Computed values

formula	symmetry	case	theory	remark	result	measured
cesium hexabromoselenate(IV)	No. 225	[111] axis strained uniaxially by +1.2%	DFT (PBEsol)	-	volume 34.1 Å³/atom	-
orthorhombic KCNS	-	-	r2SCAN meta-GGA	-	lattice constant a 6.693 Å; lattice constant b 6.657 Å; lattice constant c 7.500 Å; density 1.932 g/cm³; mean distance to the nearest neighbour 1.737 Å	a = 6.66, b = 6.635, c = 7.58 Å (diffraction, on the paper's own axes), density 1.89 g/cm³ (293 to 298 K)
ordered W0.5Mo0.5SSe	No. 187	+1% (0001) biaxial strain	GFN1-xTB (tight binding)	-	theoretical band gap 1.17 eV	W0.5Mo0.5SSe (alloy, P63/mmc): optical gap 1.74 eV (nanostructure, UV-Vis absorbance)
Sn2GeS6	-	ultrathin sheet	r2SCAN meta-GGA	-	ionization energy 6.98 eV	-
Sn3Ge4SeTe6	No. 8	-1% (001) biaxial strain	r2SCAN meta-GGA	-	energy relative to the unstrained cell 1.005 meV/atom; mean in-plane stress, positive in tension -0.484 GPa	-
Hg2ZnTe3	No. 5	-	PBE+D3(BJ)	-	mean electron effective mass 0.24 m_e	-
ordered W0.5Mo0.5S1.25Se0.75	No. 156	-	PET-MAD-S 1.6+D3(BJ) (machine-learned potential)	-	volume 18.9 Å³/atom	-
Ge2WCrTe6	-	ultrathin sheet, in-plane ε_xx = ε_yy = +1.2%	PW91	-	net magnetic moment 0.25 μB/atom	-
ordered Na0.5Li0.5Se	No. 156	-	r2SCAN meta-GGA	-	hole mass (harmonic mean over directions) 1.117 m_e; energy relative to the P63/mmc order -9.812 meV/atom	-
MgHgZn2S4	P3m1	-	DFT (PBE)	-	formation energy -0.76 eV/atom	-
Sr2BiNbO6	No. 25	-	SevenNet-l3i5 (machine-learned potential)	without LO-TO splitting	highest zone-center phonon frequency 742 cm-1	-
rutile TiO2	P42/mnm	at 7.5 GPa	DFT (PBEsol)	-	enthalpy relative to the P21/c structure 33.25 meV/atom	-
LaInO3	Imma	-	optB88-vdW	doubtful: it includes the strain energy of another functional's geometry	energy relative to the R-3c structure -11.82 meV/atom	-
Cr3Ru3P2	No. 6	-	DFT (PBEsol)	-	density of states within about 0.2 eV of the Fermi level 0.842 states/eV per atom	-
Ba2HfPbO6	No. 123	-	r2SCAN meta-GGA	-	theoretical band gap 0.83 eV	-
AlCu	P-6m2	+2.4% biaxial strain in the (0001) plane, other dimensions held	PBEsol+D3(BJ)-ATM	-	density of states within about 0.2 eV of the Fermi level 0.253 states/eV per atom; energy relative to the unstrained cell 12.57 meV/atom; mean in-plane stress, positive in tension 6.199 GPa	-
LaCrTeO6	P-31c	+2.25% uniaxial strain along [11-20]	r2SCAN meta-GGA	-	lattice constant c 10.33 Å; density 5.684 g/cm³; mean distance to the nearest neighbour 1.995 Å; shortest distance from La to its first shell of neighbours 2.448 Å; longest distance from La to its first shell of neighbours 2.457 Å; mean transverse strain -0.823 %	-
Pb4SSe2Te	Cm	-	MACE-MPA-0 (machine-learned potential)	-	lowest optical phonon at the zone centre (negative if imaginary) 19.02 cm⁻¹	-
CrPS3	No. 12	-	optB88-vdW	-	density of states within about 0.2 eV of the Fermi level 0.370 states/eV per atom; spin polarisation near the Fermi level -20.64 %; largest spin moment on one atom 2.733 μB	-
ordered GaSe0.25S0.75	No. 156	-	PBEsol+D3	-	theoretical smallest direct gap 1.337 eV	-
Co3PdGeSi3	No. 146	-	SevenNet-l3i5 (machine-learned potential)	-	formation energy -0.45 eV/atom	-
CoPtNi2Si4	Pm	-	TPSS	-	theoretical band gap 0.00 eV	-
Nb2CN	Pm	-2% biaxial strain in the (100) plane	DFT (PBEsol)	-	volume 10.5 Å³/atom	-
YCr2Ni3	No. 191	-	DFT (PBE)	-	lattice constant a 8.727 Å; lattice constant c 4.017 Å	-